Calculated properties

## Zn2CaN2 in P-3m1
r2SCANh results
volume: 12 Å³ per atom

## Pb2O3 (lead sesquioxide) in P21/c
r2SCANh results
computed least direct gap: 2.21 eV

## MgCs2Ge3Se8 in P212121
vdW-DF2 results
volume: 35 Å³ per atom
experiment: volume 30.95 Å³/atom (293 K, diffraction)

## MgNb2O6 in Pbcn
r2SCAN+D3 results
electronic permittivity: 4.57

## rhombohedral boron carbide
DFT-LDA results
volume: 7 Å³ per atom

## rhombohedral bismuth telluride
r2SCAN+D3 results
isotropic shear modulus: 18.2 GPa
isotropic Young's modulus: 45.0 GPa
isotropic Poisson's ratio: 0.239
elastic constant C11: 69.4 GPa
elastic constant C12: 18.2 GPa
elastic constant C13: 17.7 GPa
experiment: shear modulus 18 GPa (polycrystal, 300 K, resonant ultrasound), Young's modulus 32.4 GPa (single crystal, bulk, nanoindentation), C11 68.47 GPa (single crystal, 300 K, sound velocity), C12 21.8 GPa (280 K, ultrasound), C13 27 GPa (280 K, ultrasound)

## Zn2Ca in Imma
SCAN results
formation energy: -0.4 eV per atom
experiment: formation enthalpy -22.5 kcal/mol (298 K)

## xenotime-type lutetium phosphate
r2SCAN0 results
computed band gap: 9.4 eV
experiment: band gap 8.27 eV (approximate value)

## sphalerite (zinc sulfide)
HSE06+D3 results
lattice constant a: 5.359 Å
experiment: a = 5.41 Å (cubic, 300 K)

## tongbaite (chrome carbide)
MACE-MPA-0 (a learned potential that was trained on PBE), at its own relaxed structure and not DFT's results
formation energy: -0.1 eV per atom
experiment: formation enthalpy -87.8 kJ/mol, or -0.182 eV/atom (orthorhombic, 298 K)

## TbFeO3 in Pnma
r2SCANh results
lattice constant a: 5.594 Å
lattice constant b: 7.601 Å
lattice constant c: 5.280 Å
experiment: a = 5.602, b = 7.635, c = 5.326 Å (diffraction, on the paper's own axes)

## γ′-trinickel aluminide in Pm-3m
DFT-LDA results
spin moment of Ni: 0.17 μB
experiment: ordered moment 0.075 μB (cubic Cu3Au type (L1_2), for Ni, magnetisation)

## K2O2 (potassium peroxide) in Cmce
revPBE+D3 results
volume: 19 Å³ per atom
experiment: volume 19.10 Å³/atom (diffraction)

## cubic Y2O3 in Ia-3, on the r2SCAN structure
LAK results
computed band gap: 4.7 eV
experiment: band gap 5.6 eV (cubic)

## V3BiPb3O12 in Cc
HSE06 hybrid DFT results
volume: 17 Å³ per atom

## Ta2Mn3O8 in I41/a
DFT (PBE) results
volume: 12 Å³ per atom
experiment: volume 11.81 Å³/atom (100 K, diffraction)

## MgO in Fm-3m
r2SCANh results
lattice constant a: 4.192 Å
experiment: a = 4.21 Å (NaCl type, 273 K, regression of lattice parameter data, value at 0 C)

## CrC6O6 in Pnma
r2SCAN0 results
computed band gap: 5.8 eV

## EuF3 (europium(III) fluoride) in Pnma
PET-OMATPES (a learned potential that was trained on r2SCAN), at its own relaxed structure and not DFT's results
formation energy: -4.0 eV per atom
experiment: formation enthalpy -4.1045 eV/atom (orthorhombic, 298.15 K)

## aragonite (calcium carbonate)
B3LYP results
remark: of the electrons alone, at long wavelengths
refractive index: 1.62
birefringence: 0.148
experiment: refractive index 1.63 (aragonite, at 589 nm, average over directions), size of the birefringence 0.15 (aragonite, single crystal, at 589 nm)

## CrLiGe2O6 pyroxene
rev-vdW-DF2 results
isotropic shear modulus: 57.3 GPa
isotropic Young's modulus: 146 GPa
isotropic Poisson's ratio: 0.271
elastic constant C11: 191 GPa
elastic constant C12: 83.4 GPa
elastic constant C13: 70.7 GPa

## MnSn2 in I4/mcm
r2SCANh results
spin moment of Mn: 3.89 μB
experiment: ordered moment 2.3 μB (tetragonal, for Mn, neutron diffraction)

## α-potassium bifluoride in I4/mcm
optB86b-vdW results
formation energy: -2.4 eV per atom
experiment: formation enthalpy -221.72 kcal/mol (α, 298 K)

## kieserite-type FeSO4·H2O
revPBE+D3 results
remark: D3 may have made this false
formation energy: -1.2 eV per atom
experiment: formation enthalpy -1243 kJ/mol for FeH2SO5, or -1.432 eV/atom (298.15 K, compiled experimental value)